Computed values

trigonal Pt2Al3 (No. 164), +2.4% [0001] uniaxial strain by HSE06 → volume 16.1 Å³ per atom
monoclinic C20H18 (No. 5), pressure: 1.5 GPa by r²SCAN+D3(BJ) → volume 7.9 Å³ per atom [observed: C20H18 (C2) at ambient pressure: volume 9.16 Å³/atom (130 K, diffraction)]
AuCu7 (Fm-3m) by EAM (force field) → volume 12.5 Å³ per atom
hexagonal SrNiO3, -1.5% [1-100] uniaxial strain by r²SCAN+rVV10 → volume 11.6 Å³ per atom
orthorhombic TiNi2Si6 (No. 71), -2% (010) biaxial strain by PBEsol → volume 13.6 Å³ per atom
tetragonal MnCo4Al5 (No. 123) by PBEsol → volume 11.5 Å³ per atom
TiBr2Cl (Amm2), -0.5% biaxial strain in the (100) plane by rev-vdW-DF2 → volume 26.6 Å³ per atom
CsCl-type NiTi, pressure: 16 GPa by PBEsol → volume 12.1 Å³ per atom [observed: NiTi (P21/m) at ambient pressure: volume 13.68 Å³/atom (diffraction)]
PbFCl-type NdSF by PBEsol → volume 17.2 Å³ per atom [observed: volume 17.76 Å³/atom (diffraction)]
orthorhombic Nb4Ru4CN3 (No. 25) by r²SCAN → volume 12.0 Å³ per atom
tetragonal Rb2O8IBr (No. 119), pressure: 7.5 GPa by PBEsol → volume 15.8 Å³ per atom
tetragonal C4H8I4Sn (No. 114), +0.5% (110) biaxial strain by LDA → volume 17.2 Å³ per atom [observed: unstrained C4H8I4Sn (P-421c): volume 19.25 Å³/atom (298 K, diffraction)]
hexagonal MnAl6Si2 (No. 189) by HSE06 → volume 15.1 Å³ per atom
monoclinic C7H7NO2Se4 (No. 14) by HSE06+D3 → volume 13.0 Å³ per atom
MgZnS2 (Pmc21), -1.2% uniaxial strain along [010] by PET-OMAD-S+D3(BJ) (machine-learned potential) → volume 20.2 Å³ per atom
orthorhombic La2CuO4 by MACE-MPA-0 (machine-learned potential) → volume 14.0 Å³ per atom [observed: volume 13.58 Å³/atom (diffraction)]
monoclinic In2GaAs3 (No. 12), pressure: 2 GPa by PET-MAD-S 1.6 (machine-learned potential) → volume 21.7 Å³ per atom
orthorhombic Zn2Hg3SeTe4 (No. 71) by PBEsol → volume 24.6 Å³ per atom
rhombohedral Hf2V3Cu (No. 166) by r²SCAN → volume 15.8 Å³ per atom
SrAg2GeS4 (Pmn21), +1.5% biaxial strain in the (100) plane by PBEsol → volume 23.8 Å³ per atom
tetragonal Ti2VIr2CoAl2 (No. 115), ordering with P-4m2 symmetry, 100% of pairs unlike by PET-OMat-S (machine-learned potential) → volume 14.1 Å³ per atom
Pb2CdSnTe4 (P-1) by PBEsol → volume 31.2 Å³ per atom
monoclinic Y6SiC2I6 (No. 12) by SevenNet-l3i5+D3(BJ) (machine-learned potential) → volume 27.7 Å³ per atom
orthorhombic CoPtAgCu (No. 25) by HSE12s → volume 15.0 Å³ per atom